Calculated properties

optPBE-vdW predicts that gallium incorporated on the silicon sublattice (GaSi) in Ni6BSi2 (P31m, no. 157) (1 in 6) has a density of states within about 0.4 eV of the Fermi level of 0.551 states/eV per atom.
DFT (PBEsol) predicts that Sc5Si3 (scandium silicide) (P63/mcm, no. 193) has a density of states within about 0.4 eV of the Fermi level of 0.697 states/eV per atom.
r2SCAN+rVV10 predicts that Sc6Sb2P (P-62m, no. 189) has a density of states within about 0.4 eV of the Fermi level of 1.052 states/eV per atom.
HSE06 hybrid DFT gives the (110) surface plane of V2MoFe intermetallic (Fm-3m, no. 225) (8.3 Å film) a density of states within about 0.2 eV of the Fermi level of 0.513 states/eV per atom.
HSE06 hybrid DFT predicts that the (010) surface of MgCu2SiSSe3 (Cm) (11.9 Å film) has an electron affinity of 3.60 eV.
HSE06 hybrid DFT gives a neutral strontium vacancy defect (VSr) (site 2 of 2) in Sr8Sb5Te (I-4, no. 82) (28-atom cell, from the pure elements) (remark: doubtful: it includes the strain energy of another functional's geometry) a formation energy of 3.97 eV.
HSE06 hybrid DFT gives the (110) surface of SrAg3Ga2 (C2/m) (12.4 Å film) a density of states within about 0.2 eV of the Fermi level of 0.409 states/eV per atom.
r2SCAN+rVV10 gives hafnium incorporated on the silver sublattice (HfAg) in 3R-AgInO2 (1 in 7) (remark: doubtful: the run may have ended in a false, metastable or unconverged electronic or spin state) a net spin moment of the cell of 0.494 μB.
r2SCAN meta-GGA predicts that Ge substituting for Cu (site 1 of 2) in Cu3AsS4 (I-42m) (1 in 12) has a lattice constant a of 5.352 Å, a lattice constant c of 10.49 Å, a mean distance from the doped site to its 4 nearest neighbours of 2.224 Å and a change in volume per atom of 3.675 %.
WC predicts that RbKMn2Cl6 (rubidium potassium manganese chloride) (Cmmm, no. 65) has a magnetic moment of 1.00 μB per atom.
r2SCAN meta-GGA gives the (010) surface plane of Sr5SnSe6 (strontium tin selenide) (C2/m, no. 12) (19.6 Å film) a theoretical smallest direct gap of 2.316 eV.
r2SCAN+D4+SOC predicts that BaSI(010) (C2/m, no. 12) (9.5 Å film) (remark: doubtful: it includes the strain energy of another functional's geometry) has a surface energy of 0.35 J/m².
DFT (PBEsol) gives Cu5NiSb2 (copper nickel antimonide) (I4/mmm, no. 139) a volume of 13.8 Å³ per atom.
AM05 predicts that Zr3C2O(010) (C2/m, no. 12) (4.9 Å film) has a density of states within about 0.2 eV of the Fermi level of 0.301 states/eV per atom.
rMS-RPBEl predicts that the (110) surface plane of Ta8V intermetallic (I4/mmm, no. 139) (13.8 Å film) has a work function of 4.65 eV.
HSE06 hybrid DFT predicts that MgAg2TeSe4(110) (Imma, no. 74) (11.1 Å film) has a theoretical band gap of 0.00 eV.
r2SCAN meta-GGA predicts that FrNa2P (Pmmn) has an electron effective mass of 0.12 electron masses.
Experiment gives BaMgF4 (Cmc21) an optical gap of 9.5 eV (absorption onset from transmission and excitation spectra). r2SCANh gives BaMgF4 (barium magnesium fluoride) (Cmc21, no. 36) a theoretical widest gap near the Fermi level of 9.066 eV and a theoretical gap between filled and empty levels of 9.066 eV.
DFT (PBEsol) gives O substituting for C (5-fold site) in Ti2Al2Hf2C5 (R-3m) (1 in 15) a density of states within about 0.4 eV of the Fermi level of 0.337 states/eV per atom.
r2SCAN meta-GGA predicts that neutral antisite tantalum on the hafnium sublattice (TaHf) in Hf3Zr3TaN8 (hafnium zirconium tantalum nitride) (R-3m, no. 166) (30-atom cell) has a mean outward shift of the defect site's first shell of neighbours of -0.025 Å and a largest shift of a host atom of 0.041 Å.
HISS gives a neutral gold vacancy defect (VAu) in TiPtAuCu intermetallic (I-4m2, no. 119) (32-atom cell) a density of states within about 0.4 eV of the Fermi level of 0.303 states/eV per atom.
PBEsol+SOC gives TmVO4 (thulium vanadium oxide) (I41/amd, no. 141) a largest spin moment on one atom of 1.682 μB and a largest orbital moment on one atom, in size of 2.836 μB.
HSE12s predicts that Te substituting for P in Cu5AlP (P4/mmm) (1 in 4) has a density of states within about 0.4 eV of the Fermi level of 0.218 states/eV per atom.
mBJ gives InGeO3 (P-31m, no. 162) a theoretical widest gap near the Fermi level of 3.276 eV and a theoretical gap between filled and empty levels of 3.276 eV.